Crystal  Space group  System  Theory  Remark  Result  expt.
2H-Au  -  uniaxially strained by +0.5% along [112̄0]  HSE  -  volume per atom 18 Å^3/atom  unstrained Au (P63/mmc): volume = 17.77 Å³/atom (diffraction)
BrCsF₆  R3̄m  -  DD-RSH-CAM  -  calculated energy band gap 8.2 eV  -
K₂Li₂SnTe₄  C222  -  PET-OMat-S+D3(BJ) (machine-learned potential)  -  K0 14 GPa  -
V5WN6  P-62m  -  GGA-PBEsol  -  transverse sound velocity vt of the polycrystalline aggregate 5.899 km/s; θD^el 943.1 K  -
CNRb  Pmmn  using the KCN cell parameters  HSE  -  calculated energy band gap 6.6 eV  -
NiAs-type CrTe  P6₃/mmc  -  HSE  -  heat of formation -0.5 eV atom⁻¹  -
Ga₂Se₆Zn₃  R3  uniaxially strained by -1% along [0001]  r²SCAN  -  energy difference ΔE with respect to the unstrained lattice 0.748 meV per atom; stress along the uniaxial loading direction (positive for tension) -1.004 GPa  -
Bi₂LaO₄Se₂Y  Amm2  -  GGA-PBEsol  -  mean clamped-ion dielectric constant 9.014; long-wavelength index of refraction (isotropic average) 3.002  -
MnRh4  I4/m  -  rMS-RPBEl  not the ground state  heat of formation -0.1 eV atom⁻¹  -
GeSnSrZn₂  I4mm  using the SrZn₂GaGe cell parameters  r²SCAN  -  DOS near EF (about ±0.2 eV) 0.249 states/eV per atom; ħω_p (directional average) 3.844 eV; ωp (basal plane) 4.143 eV; c-axis Drude plasma frequency 3.163 eV; orientation-averaged ρλ product 26.65 10⁻¹⁶ Ω m²; ρ0λ within the basal plane 24.64 10⁻¹⁶ Ω m²  -
As₂PdPt₂  R3̄m  using the PdPt₂Sb₂ cell parameters  HSE  without LO-TO splitting  ω_max(Γ) 179 cm-1  -
Nb₂O₆Pb  C2/m  -  PET-MAD-S 1.6 (machine-learned potential)  -  volume per atom 15 Å^3/atom  Nb2O6Pb (R3m): volume = 13.62 Å³/atom (diffraction)